- Ga2Sr5 (C2/c), (0 0 1) face, 8.1 Å thick film: LDA (remark: doubtful: it includes the strain energy of another functional's geometry) surface energy γ 0.74 J m⁻²
- wolframite-type magnesium molybdate, (0 0 1) face, 7.3 Å thick film: HSE06 theoretical electronic band gap 4.11 eV [experimental value: bulk MgMoO4 (C2/m): band gap = 4.97 eV (single crystal, optical absorption edge)]
- BaCu2Si (Pmmn), (0 1 0) face, 13.1 Å thick film: vdW-DF-cx (remark: doubtful: it includes the strain energy of another functional's geometry) surface energy γ 1.10 J m⁻²
- Au2Ba2LuScTe6 (C2/m): optPBE-vdW average electron effective mass 0.61 m_0